Calculated properties

When InP3O9 [Cc] (-1.5% biaxial strain in the (001) plane, other dimensions held) is calculated with GGA-PBE, the E_strain is 3.332 meV/atom and the average in-plane stress (σxx + σyy)/2 (tensile > 0) is -2.135 GPa. We ran PET-OMat-S (machine-learned potential) on intermetallic TiCo₂Al₂ [I4/mmm] (ε_biax = +2% in the (001) plane) and found that its E_strain is 3.111 meV/atom and its average in-plane stress (σxx + σyy)/2 (tensile > 0) is 1.990 GPa. We ran r2SCAN meta-GGA on SnGeSiS₆ [Cc] (-3% equibiaxial strain in (001), other strain components zero) and found that its E_strain is 9.260 meV/atom and its average in-plane stress (σxx + σyy)/2 (tensile > 0) is -2.040 GPa. We ran DFT-LDA on ZnSnO₂ (zinc tin oxide) [P4mm] and found that its volume is 15.9 Å^3/atom. We ran DFT-LDA on C₃Ge₂Si [P3m1] and found that its volume is 11.0 Å^3/atom. When WC-type zirconium monotelluride is calculated with GGA-PBE, the mean Fermi velocity ⟨vF⟩ is 2.744 10⁵ m/s. When cubic rubidium hexaiodoplatinate (ε_biax = +1.5% in the (001) plane) is calculated with HSE06 hybrid DFT, the calculated smallest valence-to-conduction band gap at the same k-point is 1.218 eV. In experiments on unstrained Rb2PtI6 (Fm-3m), the optical gap is 1.33 eV (powder). When a 2D form of WSeTe is calculated with PW91, the E_vac − E_CBM is 3.60 eV. We ran GGA-PBEsol on wurtzite AlP [P63mc] (+2% biaxial strain in the (0001) plane, other dimensions held) and found that its static εr is 10.9. In experiments on unstrained AlP (F-43m), the static permittivity is 9.8 (300 K). When rock-salt zirconium mononitride (under an applied pressure of 10 GPa) is calculated with GGA-PBE, the C44 is 125.9 GPa, the isotropic Poisson ratio (VRH) is 0.260, the longitudinal wave speed cL in a polycrystal is 8.310 km/s, the speed of sound (shear waves, polycrystal) is 4.734 km/s and the θD from elastic constants is 690.1 K. Experiment gives ZrN (B1, Fm-3m) at ambient pressure a Debye temperature of 515 K (calorimetric, computed per mole of metal atoms only, low-temperature specific heat). Experiment gives ZrN (Fm-3m) at ambient pressure a Poisson's ratio of 0.25. Experiment gives ZrN (rock salt, Fm-3m) at ambient pressure a C44 of 138 GPa. We ran GGA-PBEsol on Al2NP [P3m1] (-1% biaxial strain in the (0001) plane) and found that its volume is 14.7 Å^3/atom. We ran PET-OMat-S (machine-learned potential) on LiMg7 [P-6m2] and found that its volume is 22.2 Å^3/atom. When ordered In₀.₇₅Ga₀.₂₅Sb₀.₂₅As₀.₇₅ [R3m] (ε_biax = -1% in the (0001) plane) is calculated with GGA-PBE, the volume is 29.3 Å^3/atom. We ran PW91 on argutite (germania) and found that its volume is 10.0 Å^3/atom. When GeO2 (P42/mnm) is measured, the volume is 9.20 Å³/atom (diffraction). We ran PET-MAD-S 1.6 (machine-learned potential) on GeSc₄Te₇ [P3̄m1] (remark: doubtful: it includes the strain energy of another functional's geometry) and found that its E_f is -1.16 eV atom⁻¹. When CaTiO3 [R-3] is calculated with r2SCAN meta-GGA (remark: doubtful), the mh* (harmonic average over directions) is 2.203 m_e.